Calculated properties

* Zr2MnCu (Immm), +1.5% biaxial strain in the (001) plane: DFT (PBEsol) volume 16.4 Å³/atom
* Hf3Co3Cu4 (P3m1): PET-OMat-S (machine-learned potential) volume 14.9 Å³/atom
* LiNbO3-type MgTiO3 (R3c), +1.5% uniaxial strain along [1-100]: rigid-ion Morse (force field) volume 10.4 Å³/atom; vs measured: unstrained MgTiO3 (R-3): volume 10.25 Å³/atom (diffraction)
* silver mercury indium telluride AgHgInTe₃ (Cm): DFT (PBEsol) volume 33.6 Å³/atom
* yttrium fluoride YF₃ (Pmmn): DFT (PBEsol) volume 11.5 Å³/atom; vs measured: YF3 (Pnma): volume 11.95 Å³/atom (diffraction)
* molybdenum nitride MoN (P6₃/mmc), -1% biaxial strain in the (11-20) plane: HSE06 hybrid DFT volume 9.6 Å³/atom; vs measured: unstrained MoN (P63mc): volume 10.01 Å³/atom (diffraction)
* intermetallic SrCu₄Sn₂ (I4/mcm): PET-MAD-S 1.6 (machine-learned potential) volume 18.5 Å³/atom
* TiIrCu4 (F-43m), -1.2% biaxial strain in the (001) plane: r2SCAN meta-GGA volume 12.3 Å³/atom